Calculated properties

Task: estimate the r2SCAN result for MgYGeH [P-6m2].
Answer: density 4.59 g cm⁻³, E_hull (compound itself excluded from the hull) 95 meV per atom and energy of cohesion 3.61 eV atom⁻¹

Q: What does r2SCAN give for H_i in NbSiAs [P4/nmm]?
A: The H binding energy (one added atom) is -1.27 eV, the relaxation volume of one H interstitial is 3.3 Å^3 and the M_tot(host cell + one H atom) − M_tot(host cell) is 0.00 Bohr magnetons.

Task: estimate the DFT code (r2SCAN) result for GaN (Mg doping 10^18/cm³, Ge doping 10^16.75/cm³, growth temp. 700°C, anion share 1).
Answer: EF (T = 300 K) 0.178 eV and acceptor binding energy 0.218 eV

In experiments on HgWO4 (C2/c), the volume is 13.47 Å³/atom (295 K, diffraction).
Task: estimate the r2SCAN result for mercuric tungstate (HgWO4) [C2/c].
Answer: average volume per atom 13.7 A^3/atom

As measured, MoO2Cl2 (phase not stated) has a formation enthalpy of -717.1 kJ/mol (298 K).
Q: What does r2SCAN+D4 give for dichlorodioxomolybdenum(VI) (MoO2Cl2) [Cc]?
A: The formation energy is -1.66 eV atom⁻¹.

Q: What does r2SCAN give for Mg2Rh2PdSn4 [P3m1]?
A: The density is 7.43 g cm⁻³, the E_hull (compound itself excluded from the hull) is 17 meV per atom, the energy of cohesion is 3.97 eV atom⁻¹ and the density of states at the Fermi level is 0.46 per eV per atom.

Task: estimate the r2SCAN result for RuTcScSb [F-43m].
Answer: average volume per atom 16.3 A^3/atom

Q: What does Quantum ESPRESSO (PBE, charged gate) give for Cl|Si1Ge3Si1|H at +1% strain with 24.5×10¹² holes per cm²?
A: The energy-gap Stark shift is -36 meV.

Q: What does PBEsol give for Ni2SmSi2 [I4/mmm]?
A: The density is 7.19 g cm⁻³ and the density of states at the Fermi level is 0.63 per eV per atom.

Q: What does r2SCAN give for ThPt7O16 [P-1]?
A: The average volume per atom is 11.5 A^3/atom.

Task: estimate the r2SCAN result for sodium hexafluorohafnate(IV) (Na2HfF6) [P-1].
Answer: density 4.72 g cm⁻³ and energy of cohesion 5.19 eV atom⁻¹

Q: What does HSE06 give for BaNaSb [P6_3/mmc]?
A: The theoretical minimum vertical gap between the valence and conduction bands is 1.18 eV.